DFT results

With DFT (PBEsol), we obtain for Ag3Cu (space group #123) a c33 of 144.9 GPa, a c44 of 58.28 GPa, a Poisson's ratio (Voigt–Reuss–Hill average) of 0.363, a vL (polycrystal) of 4.122 km/s, a polycrystalline transverse sound velocity of 1.912 km/s and a θD from elastic constants of 258.0 K.
With PBE0, we obtain for CsYRuH6 (space group F-43m) (remark: without LO-TO splitting) a highest phonon wavenumber at q = 0 (without LO–TO splitting) of 1747 1/cm.
Calculations on MgZr (space group #129) with LAK (remark: doubtful: it relaxed to a cell whose proportions differ from the given one's by over 8%) yield a cell volume per atom of 23.3 A^3/atom.
With DFT (PBEsol), we obtain for Li3InAl2S6 (space group I-4) a θD from elastic constants of 333.8 K.
As measured, LaGaO3 (Pnma) has a band gap of 4.4 eV. Calculations on rhombohedral LaGaO3 with RS-DDH yield a calculated bandgap energy of 5.90 eV.
Calculations on ordered In0.4Ga0.2Al0.4Sb (space group #160) (P = 0.5 GPa) with PET-OMat-S (machine-learned potential) yield a cell volume per atom of 32.3 A^3/atom.
With CAM-B3LYP, we obtain for CsAgPbF6 (space group P312) (on the lattice of CsNaPbF6) a calculated lowest direct band-gap energy E_dir of 6.049 eV.
Calculations on BeCd3Te4 (space group P3m1) with AM05 yield a calculated lowest direct band-gap energy E_dir of 0.941 eV.
With HSE06 hybrid DFT, we obtain for ordered PbS0.75Se0.25 (space group #123) (lattice parameters set to Ca4S3Se values) a calculated lowest direct band-gap energy E_dir of 0.161 eV.
Calculations on wurtzite-derived ZnSiN2 ((001) biaxial strain, ε = +0.5%) with r2SCAN meta-GGA yield a cell volume per atom of 10.4 A^3/atom.
With HSE12s, we obtain for K2SnNbO6 (space group #225) a calculated bandgap energy of 0.00 eV.
With MACE-MPA-0 (machine-learned potential), we obtain for Ag2ZnGa (space group I-4m2) a cell volume per atom of 16.9 A^3/atom.
Calculations on MgScSe2 (space group P4/mmm) with DFT (PBEsol) yield a ΔHf of -1.41 eV/atom.
Experimentally, BaSi2 (Pnma) has a smallest direct gap of 1.39 eV (film, 500 nm, 295 K, direct absorption edge from photocurrent spectrum). Calculations on BaSi2 (space group P4332) (+1% biaxial strain in the (111) plane) with HSE06 hybrid DFT yield a calculated lowest direct band-gap energy E_dir of 0.376 eV, a total energy per atom referenced to zero strain of 2.133 meV/atom and a mean in-plane stress σ∥ (positive = tensile) of 1.327 GPa.
Calculations on VPt3Zn2 (space group #123) with HSE06 hybrid DFT yield a calculated bandgap energy of 0.00 eV.
Calculations on InGaAl4P6 (space group #156) with r2SCAN0 yield a calculated lowest direct band-gap energy E_dir of 3.056 eV.
Calculations on Mg2ScCu3 (space group P4/mmm) with vdW-DF-cx yield an average DOS within approximately ±0.2 eV of the Fermi level of 0.460 states/eV per atom.
With HSE12s, we obtain for Pt2CuB (space group P-3m1) (remark: doubtful: it relaxed to a cell whose proportions differ from the given one's by over 8%) a cell volume per atom of 13.1 A^3/atom.
Calculations on Ba2YO3F (space group #129) with DFT (PBEsol) yield a cell volume per atom of 18.2 A^3/atom.
With DFT (PBEsol), we obtain for LaNiSb (space group #216) (remark: without LO-TO splitting) a highest phonon wavenumber at q = 0 (without LO–TO splitting) of 166 1/cm.
With PET-MAD-S 1.6+D3(BJ) (machine-learned potential), we obtain for CaZnMg2O4 (space group #25) a cell volume per atom of 10.4 A^3/atom.
Calculations on ordered HfCl2I0.5Br1.5 (space group #1) with rVV10 yield a ΔHf of -1.80 eV/atom.
With HSE06 hybrid DFT, we obtain for Cu2NiSiS4 (space group #121) (remark: not the ground state) a magnetic moment per atom of 0.25 μB/atom.
Calculations on half-Heusler ZrRuTe with evGW0@r2SCAN yield a calculated bandgap energy of 1.23 eV.